## CdZnSi2Sb2P2 (C2)
PBEsol results
volume: 23.8 Å³ per atom

## MgHgZn2S4 (I-42m)
PET-OMat-S (machine-learned potential) results
remark: without LO-TO splitting
top optical phonon: 357 cm⁻¹

## MgCd2Zn3Te6 (Cm)
MACE-MPA-0+D3(BJ) (machine-learned potential) results
lowest optical phonon at the zone centre (negative if imaginary): 28.43 cm⁻¹

## Mg2CdO3 (P-3m1), -1.6% equibiaxial strain in (10-10)
PBEsol results
remark: doubtful
lattice thermal conductivity along the c axis at 300 K: 8.103 W/(m K)

## Sc2Co (I4/mcm)
HSE06 results
energy of formation: -0.06 eV per atom
experiment: formation enthalpy = -80.2 kJ/mol, or -0.277 eV per atom (give or take 0.02, by direct synthesis calorimetry)

## PtAl3 (Cmcm)
HSE06 results
density of states within about 0.2 eV of the Fermi level: 0.191 states/eV per atom

## TaAuCu (P-6m2)
LDA results
energy of formation: -0.08 eV per atom

## V3In (P4/mmm)
MACE-MPA-0 (machine-learned potential) results
highest zone-centre vibration of the computed cell: 190.3 cm⁻¹

## TaTiZnGa (I-4m2)
PET-MAD-S 1.6 (machine-learned potential) results
bulk modulus: 130 GPa

## SiTe2 (I-42d), -0.8% uniaxial strain along [001]
r²SCAN results
theoretical band gap: 1.36 eV

## GaAl3N3P (Amm2), under 1.5 GPa pressure
PBEsol results
volume: 12.6 Å³ per atom

## CoAuNi (I4mm)
HSE06 results
remark: doubtful: the cell isn't fully relaxed
volume: 14.0 Å³ per atom

## CaMn2P2 (P-3m1), uniaxial ε_[0001] = +1.5%, ε⊥ = 0
HSE06 results
remark: doubtful; without LO-TO splitting
top optical phonon: 271 cm⁻¹

## NaRbBi2Te4 (C2)
r2SCAN+D3(BJ)-ATM results
hole mass (harmonic mean over directions): 2.027 m_e

## MgZnSi2Sb4 (I-4)
r²SCAN results
hole mass (harmonic mean over directions): 0.147 m_e

## Ba2La2AsP (Imma)
rVV10 results
density of states within about 0.4 eV of the Fermi level: 1.028 states/eV per atom